Computed values

[vdW-DF-cx] AgBC₄N₄ (P4̄3m), at 1.5 GPa: volume = 18 Å³/atom
[DFT-PBEsol] HgPb3Se2Te2 (Cmmm), -2.4% biaxial strain in the (010) plane: calculated band gap = 0.0 eV
[DFT-HSE06] MgY₃Al₂ intermetallic (P4/mmm): volume = 25 Å³/atom
[DFT-r2SCAN] BaAl₂GeO₆ (R3̄): shear modulus (Hill average) = 59.25 GPa, Young's modulus (Hill average) = 153.2 GPa, elastic constant C11 = 308.6 GPa, elastic constant C12 = 81.89 GPa, elastic constant C13 = 34.76 GPa
[PET-OMat-S (machine-learned potential)] beta-MnB, uniaxial strain ∥ [010]: +0.75%: energy relative to the unstrained cell = 0.718 meV/atom, uniaxial stress, positive in tension = 3.762 GPa
[r²SCAN+SOC] NbMoSnC (P-3m1) (remark: doubtful: it includes the strain energy of another functional's geometry): energy of formation = -0.3 eV/atom
[DFT-PBEsol] SrZnGa₂ intermetallic (Cmcm): lattice constant a = 4.606 Å, lattice constant b = 10.63 Å, lattice constant c = 6.750 Å, density = 5.879 g/cm³, mean distance to the nearest neighbour = 2.770 Å
[DFT-r2SCAN] Ni₉GeSb₂ (P4/mmm), uniaxial strain ∥ [001]: -3%: volume = 12 Å³/atom
[PET-OMat-S (machine-learned potential)] TaWNb₂Si₄Sb₄ (I4mm): bulk modulus = 131 GPa
[PET-OMat-S (machine-learned potential)] H₄MnAs₃NS₆ (R3), ε_biax = +1.5% in the (0001) plane: volume = 19 Å³/atom; vs expt.: unstrained H4MnAs3NS6 (R3): volume = 17.63 Å³/atom (93 K, diffraction)
[DFT-PBEsol] Ti₃Co₂Au₃ intermetallic (P6̄2m), at 4 GPa: density of states within about 0.2 eV of the Fermi level = 0.753 states/eV per atom
[DFT-r2SCAN] CrRh₃ intermetallic (Pm3̄m), ferromagnetic alignment (remark: doubtful): volume = 14 Å³/atom
[DFT-r2SCAN] RuAgCo (Pmm2): density = 10.45 g/cm³, mean distance to the nearest neighbour = 2.621 Å, lattice constant a = 2.730 Å, lattice constant b = 3.777 Å, lattice constant c = 8.259 Å, mean distance from the Ag site to its 12 nearest neighbours = 2.738 Å
[r²SCAN+D3(BJ)] CS₂ (P3̄m1): density of states within about 0.2 eV of the Fermi level = 0.347 states/eV per atom, mean Fermi velocity = 7.625 10⁵ m/s, energy relative to the Pa-3 structure = 1236 meV/atom
[PET-OMat-S (machine-learned potential)] MnGa₂Al₆ intermetallic (P6̄): volume = 16 Å³/atom
[DFT-PBEsol] CaCu₄SbAs (Cmmm), at 12 GPa: density of states within about 0.4 eV of the Fermi level = 0.228 states/eV per atom
[DFT-HSE06] RhAgPtAl₅ intermetallic (P3m1): calculated band gap = 0.0 eV
[GFN1-xTB (tight binding)] AlGa₄NP₄ (P1), ε_biax = -0.8% in the (001) plane: energy relative to the unstrained cell = 1.062 meV/atom, mean in-plane stress, positive in tension = -1.062 GPa
[r²SCAN+D3(BJ)] NbS (niobium sulfide) (P6̄m2), uniaxial strain ∥ [11̄00]: -0.75%: density of states within about 0.2 eV of the Fermi level = 0.582 states/eV per atom, mean Fermi velocity = 5.935 10⁵ m/s, energy relative to the unstrained cell = 0.644 meV/atom, uniaxial stress, positive in tension = -1.890 GPa
[DFT (LDA)] C₆H₁₈SSi₂ (C2/c): calculated band gap = 5.6 eV
[DFT-PBEsol] Sc2MnNi3 (Cmmm): density = 6.351 g/cm³, mean distance to the nearest neighbour = 2.559 Å, lattice constant a = 4.150 Å, lattice constant b = 12.67 Å, lattice constant c = 3.191 Å, mean distance from the Ni site to its first shell of neighbours = 2.783 Å
[DFT-PBEsol] Zr4Te5S (C2/m), -1.5% biaxial strain in the (010) plane: energy relative to the unstrained cell = 5.198 meV/atom, mean in-plane stress, positive in tension = -2.208 GPa
[DFT-r2SCAN] BiPb2NbO6 (Amm2): energy of formation = -1.8 eV/atom
[SevenNet-l3i5 (machine-learned potential)] Co₇RuNi₂ intermetallic (P3m1): elastic constant C44 = 71.24 GPa, Poisson's ratio (Hill average) = 0.328, longitudinal speed of sound in a polycrystal = 5.739 km/s, transverse speed of sound in a polycrystal = 2.907 km/s, elastic Debye temperature = 432.2 K